First-principles data

Formula  Space group  System  Method  Volume [Å³/atom]  experimental value
N-Nb2O5  C2/m  +1.5% biaxial strain in the (100) plane  r²SCAN  14.4  unstrained Nb2O5 (C2/c): volume = 11.91 Å³/atom (diffraction)
Pt₅Li  P4/mmm, No. 123  -  OFR2  14.6  -
Bi₂Se₃  R-3, No. 148  -  r²SCAN  32.3  Bi2Se3 (R-3m): volume = 28.38 Å³/atom (diffraction)
Na2InBiI6  R3  -  HSE06  42.7  -
KBa₂O₆I  R-3, No. 148  +1.6% strain applied along the [11-20] axis  PBEsol  16.2  -
CoAg₄Cu₃  P3m1, No. 156  +0.75% (10-10) biaxial strain  PBEsol  14.2  -
Sr₂BiI  R-3m, No. 166  P2/m-ordered, unlike-pair fraction 50%  SevenNet-0 (machine-learned potential)  40.8  -
stannite Cu₂CdSiTe₄  I-42m, No. 121  +2.4% (110) biaxial strain  HSE06  29.1  -
Ag₃BiO₆  Cmmm, No. 65  -  SevenNet-l3i5 (machine-learned potential)  14.1  -
Na₂NbVS₄  P-6m2, No. 187  -  SevenNet-l3i5 (machine-learned potential)  17.5  -
ordered Sn₀.₂Ge₀.₈S  Immm, No. 71  -  SOGGA  19.6  -
KCoO₂  P6₃/mmc, No. 194  -  PBEsol  10.8  KCoO2 (P4/nmm): volume = 14.36 Å³/atom (diffraction)